First-principles data

formula; space group; system; functional; remark; result; experiment
monoclinic AgSbS; C2/m, No. 12; -; r2SCAN meta-GGA; doubtful: the gap is so narrow that the bands may be crossed or inverted; theoretical minimum direct band gap 0.305 eV; -
Ti3Ru; Immm; -1% biaxial strain in the (001) plane; DFT (PBEsol); -; lowest optical phonon frequency at Γ (imaginary shown as negative) 172.6 cm-1; -
orthorhombic InAl3P3Sb; Amm2, No. 38; -; GFN1-xTB (tight binding); -; lowest optical phonon frequency at Γ (imaginary shown as negative) -79.12 cm-1; -
tetragonal ScAlN2; P4/nmm, No. 129; -; HSE06 hybrid DFT; -; "D_calc 4.187 g cm⁻³; mean nearest-neighbor separation 2.004 Å; lattice constant a 3.069 Å; lattice parameter c 8.419 Å; mean bond length between the Al site and its 6 nearest neighbours 2.110 Å"; -
InAl4Sb4P; Cm; -; DFT (PBEsol); -; "polycrystalline shear modulus in the Voigt-Reuss-Hill approximation 29.21 GPa; isotropic Young's modulus in the Voigt–Reuss–Hill (VRH) scheme 74.62 GPa; highest phonon frequency at q = 0 for the cell used in the calculation 391.9 cm-1; enthalpy of mixing ΔH_mix from the Cm end members InAl4Sb5 and InAl4P5 22.40 meV atom⁻¹; ν_H 0.277; empirically predicted hardness H_V 4.411 GPa"; -
tetragonal PtPdSi4; P4/mmm, No. 123; under 10 GPa pressure; r2SCAN meta-GGA; -; theoretical band gap E_g 0.00 eV; -
triclinic BaAg2GeSSe3; P1, No. 1; -1% [100] uniaxial strain; GW (G0W0 from r²SCAN); -; theoretical minimum direct band gap 1.580 eV; -
rhombohedral Ag2SnCl6; R-3, No. 148; -; r2SCAN meta-GGA; -; "mean nearest-neighbor separation 2.516 Å; lattice constant a 6.724 Å; mean bond length between the Sn site and its 6 nearest neighbours 2.463 Å"; -
tetragonal Au4Ga3; I4/mmm, No. 139; cell parameters taken from Au4Al3; r2SCAN meta-GGA; -; lowest optical phonon frequency at Γ (imaginary shown as negative) 28.39 cm-1; -
rhombohedral Ge2Te3; R-3m, No. 166; -; DFT-LDA; -; cell volume per atom 26.5 Å³/atom; -
K3NaSiCN4; Cm; -; DD-r²SCANH; -; theoretical band gap E_g 3.77 eV; -
rhombohedral BiFeO3; R3c; -3% biaxial strain in the (0001) plane; r2SCAN meta-GGA; -; cell volume per atom 12.0 Å³/atom; unstrained BiFeO3 (R3c): volume = 12.36 Å³/atom (296 K, diffraction)